First-principles data

monoclinic CdZn3SeSTe2 (No. 8) was studied in PBE, where its enthalpy of formation equals -0.55 eV/atom.
a cubic LiNiCdIn(110) slab (No. 216) (9.0 Å film) was studied in PBE, where its avg. NN distance rNN equals 2.703 Å, its vertical distance between the film's topmost and bottommost nuclei equals 7.427 Å and its shortest interatomic distance equals 2.622 Å.
a NiAs-type vanadium phosphide(10-10) slab (8.0 Å film) was studied in PBEsol, where its surface energy per unit area equals 1.91 J/m2.
Sb8Te4SeS7 (Pm) was studied in HSE06@PBE, where its calculated band gap equals 0.80 eV.
Within r2SCAN, a cotunnite-type strontium hydride(001) slab (10.8 Å film) is found to have a surface energy per unit area of 0.61 J/m2.
a trigonal In2AlP3(11-20) slab (No. 156) (4.1 Å film) was studied in HSE06, where its EA equals 3.36 eV.
The (11-20) surface of FeCoSi4 (R-3m) (3.8 Å film) was studied in r2SCAN (remark: doubtful), where its surface energy per unit area equals 1.73 J/m2.
a trigonal In2AsSb(11-20) slab (No. 156) (6.8 Å film) was studied in PBE, where its EA equals 4.20 eV.
Within PBE, a B2 PdAl(110) slab (6.5 Å film) is found to have a DOS near EF (about ±0.2 eV) of 0.437 states/eV per atom.
Within GFN1-xTB (tight binding), boron substituting for carbon in tetragonal silicon carbide (No. 139) (under +2% of biaxial strain in the (001) plane, 1 in 16) is found to have a DOS near EF (about ±0.4 eV) of 0.128 states/eV per atom.
Within PET-OMAD-S (machine-learned potential), a neutral palladium-on-yttrium antisite defect in rhombohedral Y3Pd4 (No. 148) (28-atom cell, Y-rich) is found to have a formation energy E_f of 3.12 eV.
Within PBEsol, a rhombohedral Li5Sn2(0001) slab (No. 166) (6.6 Å film) is found to have a DOS near EF (about ±0.2 eV) of 0.432 states/eV per atom.
Within PBE+D3(BJ), a sheet of rhombohedral indium monoselenide (No. 160) (1 layer) is found to have a cleavage energy Ecl of 0.31 J/m2.
Within HSEsol, a sheet of trigonal SnSSe (No. 156) (3 layers) is found to have a calculated band gap of 1.34 eV. In the lab, SnSSe (alloy, P-3m1) shows a band gap of 1.59 eV (nanostructure, diffuse reflectance).
tetragonal HfZrN2 (No. 123) was studied in SevenNet-l3i5 (machine-learned potential), where its ΔH_mix relative to ZrN (Fm-3m) and HfN (Fm-3m) equals 1.026 meV per atom.
monoclinic SnGeSi10 (No. 6) was studied in MACE-MPA-0 (machine-learned potential), where its isotropic aggregate VP equals 6.779 km/s, its transverse acoustic velocity vT in polycrystalline form equals 3.778 km/s and its θD from the mean sound velocity equals 448.6 K.